DFT results

Ag2ZnPbTe4 (I-42m, #121), at 4 GPa | DFT-LDA | calculated band gap 0.00 eV
Ni2B (I4/mcm, #140), at 6 GPa | DFT-LDA (remark: without LO-TO splitting) | highest zone-center phonon frequency 529 cm⁻¹
Zn2GeTe4 (I-4) | r²SCAN+rVV10 (remark: doubtful) | mean electron effective mass 0.40 electron masses
paramontroseite VO2 (Pnma, #62), (010) plane strained biaxially by -1.2% | PBEsol+U | net magnetic moment 0.33 μB per atom
BaSe3 (P-421m), at 1 GPa | PET-MAD-S 1.6 (machine-learned potential) | mean lattice thermal conductivity at 300 K 1.141 W/(m K) | lattice thermal conductivity across the c axis at 300 K 1.142 W/(m K) | lattice thermal conductivity along the c axis at 300 K 1.137 W/(m K) | mean lattice thermal conductivity at 300 K with a single isotope of each element 1.147 W/(m K) [experiment: BaSe3 (P-421m) at ambient pressure: thermal conductivity 1.07 W/(m K) (polycrystal, 295 K, total thermal conductivity of a semiconductor)]
Rb2LiBi (Cmcm, #63) | HSE06 hybrid DFT | volume 41.6 Å³ per atom
GeAs2 (Pa-3, #205) | DFT (PBEsol) | volume 20.4 Å³ per atom
Pd2Tl3 (P-3m1, #164) | HSE06 hybrid DFT | formation energy -0.29 eV per atom